DFT results

r2SCAN predicts that Mg2PtGe in P21/m has a N(EF) with SOC of 0.38 per eV per atom. r²SCAN+rVV10 gives C13H10INO4 in P-1 a cell volume per atom of 10.5 A^3/atom. r2SCAN predicts that Ti4SiC2 in Cmcm has an unscreened Drude plasma energy of 3.29 eV, a minimum principal-axis bare plasma energy ħω_p,min of 2.62 eV, a lowest plasmon energy of 20.17 eV, a solar absorptance of an opaque sample of 49 %, a luminous transmittance of a 10 nm thick film of 24 % and a bandwidth of hyperbolic dispersion of 0.00 eV. r2SCAN predicts that Nb4VRh5 in P4/mmm has a cell volume per atom of 15.2 A^3/atom. r2SCAN gives DyCd3 in Cmcm an ε1 at 633 nm of -8.0 and a dielectric loss factor ε″ at 633 nm wavelength of 15. HSE06 predicts that Na4Ag2BiAs in Amm2 has a theoretical band gap Eg of 1.03 eV. r²SCAN+rVV10 gives Y6Sb2As3Te in C2/m a C46 of -9.8 GPa. HSE06 gives TlSrFe2Br8 in P1 a theoretical band gap Eg of 1.49 eV. HSE06 gives tetragonal perovskite TiSnO3 in P4mm a theoretical band gap Eg of 2.13 eV. In the lab, TiSnO3 (R-3) shows a band gap of 1.82 eV (powder, diffuse reflectance). r²SCAN+U gives NiTi2O5 in C2/c an electron mass 11° off the c-axis of 1.5 m₀, an electron mass in a direction 11° away from the perpendicular to the b–c plane of 4.8 m₀ and an electron effective mass along [010] of 5.2 m₀. r2SCAN gives BaSrAm2O6 in P21/m an O 2p orbital occupancy per atom of 4.9 and an occupied O 2p band centre relative to the VBM of -3.04 eV. r²SCAN+rVV10 gives Y5GeTe4 in I4/m a cell volume per atom of 28.3 A^3/atom.